We ran r²SCAN+rVV10 on zinc telluride in P6<sub>4</sub>22, no. 181 and found that its calculated minimum direct band gap is 1.06 eV. In experiments on ZnTe (F-43m), the band gap is 2.2 eV (approximate).

We ran HSE06 hybrid DFT on CuZnAuSiSe₂S₂ in P2₁ and found that its calculated minimum direct band gap is 2.33 eV.

When sulvanite NbCu<sub>3</sub>Te<sub>4</sub> is calculated with HSE06 hybrid DFT, the calculated minimum direct band gap is 2.01 eV and the calculated band gap in the presence of spin-orbit coupling is 1.41 eV.

When In<sub>2</sub>AsP in I-42d, no. 122 is calculated with HSE06+D3, the calculated minimum direct band gap is 1.09 eV, the calculated band gap in the presence of spin-orbit coupling is 1.01 eV, the D<sub>calc</sub> is 5.36 g/cc and the energy relative to competing phases is 4 meV per atom.

When InMg<sub>2</sub>CuSe<sub>4</sub> in Cm, no. 8 is calculated with HSE06 hybrid DFT, the calculated minimum direct band gap is 1.03 eV, the D<sub>calc</sub> is 4.39 g/cc and the energy relative to competing phases is 28 meV per atom.

We ran r²SCANh on SnAg<sub>4</sub>Se<sub>5</sub> in P1, no. 1 and found that its calculated minimum direct band gap is 1.60 eV, its calculated band gap in the presence of spin-orbit coupling is 1.38 eV, its D<sub>calc</sub> is 5.76 g/cc and its energy relative to competing phases is 48 meV per atom.

When YLa<sub>3</sub>O<sub>6</sub> in R-3, no. 148 is calculated with r2SCAN meta-GGA, the calculated minimum direct band gap is 4.32 eV.

We ran HSE06 hybrid DFT on Ca12V7TcO32 in P1 and found that its calculated minimum direct band gap is 3.08 eV.

When Au<sub>2</sub>BaS<sub>2</sub> in I4<sub>1</sub>/amd, no. 141 is calculated with HSE06 hybrid DFT, the calculated minimum direct band gap is 2.50 eV and the calculated band gap in the presence of spin-orbit coupling is 2.36 eV. When it is measured, the optical gap is 2.49 eV (at an unstated temperature) and the band gap is 2.49 eV.

We ran HSE06 hybrid DFT on β-molybdenum disilicide in P6<sub>2</sub>22, no. 180 and found that its calculated minimum direct band gap is 1.11 eV, its calculated band gap in the presence of spin-orbit coupling is 0.53 eV, its D<sub>calc</sub> is 6.39 g/cc and its energy relative to competing phases is 32 meV per atom. Measurements on MoSi2 (P6222) find a density of 6.32 g/cm³ (β, CrSi2 type).

When ZrCu<sub>4</sub>Te<sub>4</sub> in I-42m, no. 121 is calculated with HSE06 hybrid DFT, the calculated minimum direct band gap is 2.17 eV.

When beta-zirconium oxide phosphate is calculated with HSE06 hybrid DFT, the calculated minimum direct band gap is 6.19 eV and the calculated band gap in the presence of spin-orbit coupling is 6.06 eV.

When HfBa<sub>4</sub>Sb<sub>4</sub> in P-43n, no. 218 is calculated with HSE06 hybrid DFT, the calculated minimum direct band gap is 1.52 eV and the calculated band gap in the presence of spin-orbit coupling is 1.35 eV.

When zinc-blende magnesium telluride is calculated with HSE06 hybrid DFT, the calculated minimum direct band gap is 3.33 eV. In the lab, MgTe (F-43m) shows a band gap of 3.5 eV (quoted in the Experimental column of Table 1).

When K<sub>2</sub>GeSe<sub>3</sub> in P-1, no. 2 is calculated with HSE06 hybrid DFT, the calculated minimum direct band gap is 2.80 eV and the calculated band gap in the presence of spin-orbit coupling is 2.67 eV.

When potassium selenate in Pnma, no. 62 is calculated with HSE06 hybrid DFT, the calculated minimum direct band gap is 6.07 eV and the calculated band gap in the presence of spin-orbit coupling is 6.07 eV.